Computed values

Q: What does PBEsol give for ZrTiGe2Si2 (C2) (+1% biaxial strain in the (001) plane)?
A: The atomic volume is 16.1 Å3/atom.

Q: What does r2SCAN give for Pt2NiGe2 (Amm2) (at 7.5 GPa)?
A: The atomic volume is 14.5 Å3/atom.

Task: estimate the EAM (force field) result for rhombohedral WMo (R3) ((10$\bar{1}$0)-plane biaxial strain: -3.6%, cell clamped out of plane).
Answer: strain energy E$_{s}$ 87.02 meV per atom and average in-plane normal stress (+ tensile, − compressive) -24.48 GPa

Task: estimate the PBE+U result for CsNaCrO3 (Cmcm).
Answer: net magnetic moment μ 0.33 Bohr magnetons per atom

Task: estimate the optB88-vdW result for a free-standing 2D crystal of PbSe (remark: without LO-TO splitting).
Answer: highest-frequency Γ mode without LO–TO splitting 163 1/cm

Q: What does PBEsol give for orthorhombic Al$_{2}$SnO$_{5}$ (Cmcm) ((001) plane strained biaxially by -0.8%) (remark: doubtful)?
A: The direction-averaged hole mass m$_{h}$ (harmonic mean) is 2.246 m_e.

Task: estimate the r2SCAN result for fluorite-type SnO2 (Fm-3m).
Answer: atomic volume 10.8 Å3/atom
In experiments on SnO2 (P42/mnm), the volume is 11.91 Å³/atom (diffraction).

Q: What does PBEsol give for K4GaTaCl12 (R-3m)?
A: The ΔE$_{f}$ is -1.65 eV per atom.

Q: What does MACE-MPA-0 (machine-learned potential) give for Sn6C5 (C2/m)?
A: The ΔE$_{f}$ is 1.13 eV per atom.

Q: What does PBE give for Li2GaInI6 (Fm-3m)?
A: The atomic volume is 42.2 Å3/atom.

Q: What does MACE-MPA-0+D3(BJ) (machine-learned potential) give for monoclinic WMoS$_{2}$Se$_{2}$ (Pm) ((001) plane strained biaxially by +1.5%)?
A: The atomic volume is 19.3 Å3/atom.

Q: What does PBEsol give for orthorhombic In$_{2}$Ga$_{2}$N$_{3}$As (Pmm2) ((100) plane strained biaxially by +1%)?
A: The longest N bond length in the first coordination shell is 2.187 Å and the ε$_{⊥}$ (normal to the (100) plane) is -0.825 %.

Q: What does PBEsol give for trigonal CdHgSTe (P3m1) ((0001) plane strained biaxially by +0.8%)?
A: The lattice parameter a is 4.408 Å, the lattice parameter c is 7.125 Å, the density ρ is 6.547 g/cc, the average nearest-neighbour interatomic distance is 2.612 Å, the shortest Cd nearest-neighbour distance is 2.519 Å and the longest Cd bond length in the first coordination shell is 2.768 Å.

Task: estimate the MACE-MPA-0 (machine-learned potential) result for YScO3 (P63/mmc) (+1.6% uniaxial strain along [1-100], other dimensions held).
Answer: strain energy E$_{s}$ 2.408 meV per atom and applied uniaxial stress (σ > 0 for tension) 3.467 GPa

Task: estimate the PBE result for perovskite EuTiO$_{3}$ (Pm$\bar{3}$m) (uniaxial strain ε = -1% along [110]).
Answer: largest local magnetic moment (spin contribution) 6.495 μ_B, strain energy E$_{s}$ 1.012 meV per atom and applied uniaxial stress (σ > 0 for tension) -2.463 GPa

Task: estimate the PBE result for a free-standing 2D crystal of Sb$_{3}$GaSe$_{4}$Te$_{2}$ (+3% equibiaxial in-plane strain) (remark: without LO-TO splitting).
Answer: highest-frequency Γ mode without LO–TO splitting 225 1/cm

Q: What does r2SCAN give for orthorhombic CoNi$_{2}$Si$_{6}$ (Immm)?
A: The atomic volume is 12.7 Å3/atom.

Q: What does PBEsol give for rhombohedral PbRuO$_{3}$ (R3m) (remark: not the ground state)?
A: The density of states within about 0.2 eV of the Fermi energy is 0.577 states/eV per atom, the spin polarization near E$_{F}$ is -7.70 % and the largest local magnetic moment (spin contribution) is 0.967 μ_B.

Task: estimate the PBE result for alpha-Rh$_{2}$O$_{3}$ ((10$\bar{1}$0) plane strained biaxially by +1%).
Answer: atomic volume 11.0 Å3/atom

Task: estimate the PBEsol result for rhombohedral In$_{2}$AlN$_{3}$ (R3).
Answer: atomic volume 13.7 Å3/atom

Q: What does r2SCAN give for rhombohedral Ta$_{5}$W$_{2}$C$_{7}$ (R$\bar{3}$m) ((0001) plane strained biaxially by +2.25%)?
A: The ε$_{⊥}$ (normal to the (0001) plane) is -1.743 %.

Task: estimate the AM05 result for monoclinic Ga$_{3}$AlSbAs$_{3}$ (Cm).
Answer: calculated E$_{g}$ 0.35 eV

Task: estimate the r2SCAN result for trigonal HfSiO$_{4}$ (P321).
Answer: ΔE$_{f}$ -3.24 eV per atom
When HfSiO4 (hafnon (zircon structure), I41/amd) is measured, the formation enthalpy is -2050.6 kJ/mol, or -3.5422 eV/atom (298 K, drop solution calorimetry).

Q: What does PBEsol give for wurtzite LiBr (P6$_{3}$mc) (remark: without LO-TO splitting)?
A: The highest-frequency Γ mode without LO–TO splitting is 335 1/cm.
Experiment gives LiBr (Fm-3m) a highest zone-centre phonon of 170 cm⁻¹ (film, far-infrared transmission).

Q: What does PBE give for rhombohedral ScTaPd$_{2}$Si$_{2}$ (R3m)?
A: The atomic volume is 18.0 Å3/atom.

Q: What does PET-OMat-S (machine-learned potential) give for cubic Mo$_{6}$RuNi (Pm$\bar{3}$) (remark: without LO-TO splitting)?
A: The highest-frequency Γ mode without LO–TO splitting is 274 1/cm.

Task: estimate the PBE0@PBE result for monoclinic AuAlSSe (Cc).
Answer: calculated E$_{g}$ 2.83 eV

Task: estimate the LDA result for cristobalite-type BPO$_{4}$ (I$\bar{4}$).
Answer: atomic volume 10.1 Å3/atom
In the lab, it shows a volume of 10.38 Å³/atom (diffraction).

Task: estimate the PBEsol result for ScGaAl2N4 (P3m1) (-0.5% biaxial strain in the (0001) plane).
Answer: lattice parameter a 3.200 Å, lattice parameter c 10.40 Å, density ρ 4.044 g/cc, average nearest-neighbour interatomic distance 1.931 Å, shortest Sc nearest-neighbour distance 2.003 Å and longest Sc bond length in the first coordination shell 2.141 Å

Q: What does HSE06@PBE give for smithsonite (ZnCO$_{3}$) (R$\bar{3}$c)?
A: The calculated E$_{g}$ is 5.62 eV.

Task: estimate the AM05 result for orthorhombic YNbCoAu (Amm2) (remark: doubtful: it includes the strain energy of another functional's geometry).
Answer: ΔE$_{f}$ -0.14 eV per atom

Task: estimate the GW (G0W0@PBEsol) result for trigonal InAl$_{3}$N$_{4}$ (P3m1).
Answer: calculated E$_{g}$^dir 2.599 eV